Task: estimate the DFT (PBE) result for NbP in P-6m2 (remark: doubtful).
Answer: ω$_p$ (basal plane) 1.887 eV

Q: What does DFT (LDA) give for AuScBr4 in C2/m (remark: doubtful: it includes the strain energy of another functional's geometry)?
A: The formation energy is -1.3 eV/atom.

Q: What does DFT (PBE) give for SiC$_7$ in P-43m (+2% biaxial (001) strain at constant perpendicular cell length)?
A: The wavenumber of the lowest-lying optical phonon at the Brillouin zone centre (negative if imaginary) is 518.7 1/cm and the average electronic part of the relative permittivity is 6.596.

Q: What does DFT (LDA) give for hexagonal lanthanum oxide in P-3m1?
A: The average electronic part of the relative permittivity is 4.786.
In the lab, it shows an electronic permittivity of 4 (from refractive index squared).

Task: estimate the DFT (PBEsol) result for In$_3$AlN$_4$ in P3m1.
Answer: cell length a 3.425 angstrom, c 11.19 angstrom, theoretical density 6.244 g/cm3 and mean NN distance 2.051 angstrom

Q: What does DFT (PBEsol) give for PdCo$_2$ in I4/mcm?
A: The volume per atom is 13 A^3/atom.

Task: estimate the DFT (PBEsol) result for HfVO$_4$ in Pc ((001) in-plane biaxial strain of -1%).
Answer: net magnetization 0.2 Bohr magnetons per atom

Q: What does PET-MAD-S 1.6+D3(BJ) (machine-learned potential) give for W$_2$SSe$_2$Te in P3m1 (ordering with P3m1 symmetry, 5% of pairs unlike)?
A: The formation energy is -0.6 eV/atom.

Q: What does HSE06@PBE give for Ga$_2$AlP$_3$ in Cmc2$_1$?
A: The computed min. direct gap is 2.447 eV.

Task: estimate the MACE-MPA-0 (machine-learned potential) result for InCo3BiS2 in R-3m (+1.5% biaxial strain in the (0001) plane).
Answer: strain energy E$_s$ 3.275 meV per atom and average in-plane stress (tensile positive) 2.052 GPa

Task: estimate the DFT (LDA) result for Tl2O3 in R-3c.
Answer: volume per atom 14 A^3/atom
As measured, Tl2O3 (Ia-3) has a volume of 14.65 Å³/atom (diffraction).

Task: estimate the PET-OMAD-S (machine-learned potential) result for Ba2YBiO6 in Fm-3m (on the lattice of Ba2YNbO6).
Answer: bulk modulus B$_0$ 152 GPa